DFT results

GGA-PBE predicts that Li₄Sr (P6₃/mmc, #194) (ε_[0001] = +2.4%, uniaxial) has a volume per atom of 28 Å³ per atom. GGA-PBEsol predicts that Pb₄SnSe₅ (I4/mmm, #139) ((001) in-plane biaxial strain of +1.2%) has a volume per atom of 29 Å³ per atom. LDA predicts that tetragonal zircon bismuth vanadate (I4₁/amd, #141) (ε_[110] = +1.2%, uniaxial) has a me* of 1.10 m_0. GGA-PBE predicts that K2HgTiTe4 (I-42m) (-1.5% biaxial strain in the (001) plane) has a volume per atom of 34 Å³ per atom. r²SCAN+D3(BJ) predicts that Au₅HBr₄ (I4/mmm, #139) has a volume per atom of 27 Å³ per atom. rigid-ion Morse (force field) predicts that ZrSi₃O₈ (R3m, #160) (P = 2 GPa) has a volume per atom of 20 Å³ per atom. HSE06@PBE gives SrGe₂SiS₅ (Cm, #8) a calculated minimum vertical band gap of 1.805 eV. GGA-PBE predicts that Al2GaP2As (P3m1) (+3% biaxial strain in the (10-10) plane) has an orientationally averaged effective hole mass (harmonic average) of 0.185 m_0, an E(ε) − E(0) of 18.06 meV atom⁻¹ and an average in-plane stress (σxx + σyy)/2 (tensile > 0) of 4.325 GPa. HSE06 predicts that LiMnF₃ (R3̄, #148) (remark: not the ground state) has a magnetization M of 1.0 μ_B/atom. GGA-PBEsol gives Mg₂CdZn₃Se₆ (P3m1, #156) an a-axis length of 4.093 Å, a c-axis length of 20.26 Å, a ρ_calc of 4.693 g/cm^3, a nearest-neighbor distance averaged over all atoms of 2.485 Å, a distance from zinc to the closest atom in its first coordination shell of 2.438 Å and a longest Zn–neighbour distance in the first coordination sphere of 2.483 Å. GGA-PBEsol gives hexagonal molybdenum phosphide a DOS within ~0.2 eV of EF of 0.384 states/eV per atom and a mean carrier speed at the Fermi energy of 6.316 10⁵ m/s. r²SCAN gives yttrium niobate (P2₁, #4) (P = 6 GPa) a calculated band-gap energy of 2.9 eV. As measured, YNbO4 (monoclinic fergusonite, C2/c) at ambient pressure has a band gap of 4.56 eV (powder, 300 K, diffuse reflectance). MACE-MPA-0 (machine-learned potential) predicts that PbSi₅ (P3m1, #156) (ε_[0001] = +2.4%, uniaxial) has a volume per atom of 24 Å³ per atom. GGA-PBEsol predicts that BaPbZr2O6 (P4/mmm) (-0.8% uniaxial strain along [001]) has an E(ε) − E(0) of 0.885 meV atom⁻¹ and a stress along the uniaxial loading direction (positive for tension) of -2.401 GPa. r²SCAN predicts that cubic barium titanate (Pm3̄m, #221) ((001) in-plane biaxial strain of +0.8%) has a calculated band-gap energy of 2.1 eV. In the lab, unstrained BaTiO3 (Pm-3m) shows a band gap of 3.41 eV (thermal gap from high-temperature equilibrium conductivity (above 600 C), conductivity minimum vs PO2). GGA-PBEsol predicts that ZrRuNiSi₂ (I4̄m2, #119) (remark: doubtful: it includes the strain energy of another functional's geometry) has a formation enthalpy of -0.8 eV atom⁻¹.